Computed values

HSE06+D3(BJ) run on CuZn3O4 [Pm-3m, no. 221] finished: mean atomic volume = 9.4 Å3/atom
DFT-LDA run on H8N2IBr [P4mm, no. 99] finished: mean atomic volume = 11.3 Å3/atom
EAM (force field) run on CuW4 [I4/mmm, no. 139] (remark: doubtful: it relaxed to a cell whose proportions differ from the given one's by over 8%) finished: mean atomic volume = 15.4 Å3/atom
HISS run on GaCaN [P42/mmc, no. 131] finished: mean atomic volume = 16.8 Å3/atom [experimental value: GaCaN (P4/nmm): volume = 16.05 Å³/atom (diffraction)]
SCAN+rVV10 run on InPd5 [R32, no. 155] finished: mean atomic volume = 15.4 Å3/atom
optPBE-vdW run on BaCaIr2Ge6 [Amm2] finished: mean atomic volume = 21.1 Å3/atom
SOGGA11 run on InSc2Cd [C2/m, no. 12] finished: mean atomic volume = 23.6 Å3/atom
PET-MAD-S 1.6 (machine-learned potential) run on Cs2SnCl3I [I4mm] finished: mean atomic volume = 40.8 Å3/atom
HSE06 hybrid DFT run on InPbSb [P63mc] finished: mean atomic volume = 32.1 Å3/atom
rev-vdW-DF2 run on InCu2Sr2 [Immm, no. 71] finished: mean atomic volume = 25.7 Å3/atom
HSE06 hybrid DFT run on Ga5InSb6 [R3, no. 146], +2% biaxial strain in the (0001) plane finished: mean atomic volume = 30.8 Å3/atom
MACE-MPA-0 (machine-learned potential) run on Ni2HfGe [P63/mmc, no. 194] finished: mean atomic volume = 14.3 Å3/atom
HSE06 hybrid DFT run on La2IrAg [P4/mmm] finished: mean atomic volume = 25.0 Å3/atom
HSE06 hybrid DFT run on cubic magnesium germanide finished: mean atomic volume = 21.7 Å3/atom
r2SCAN meta-GGA run on ZnRbCsS [F-43m, no. 216] finished: mean atomic volume = 34.7 Å3/atom
MACE-MPA-0+D3(BJ) (machine-learned potential) run on ScAlGe2O7 [C2, no. 5] finished: mean atomic volume = 11.5 Å3/atom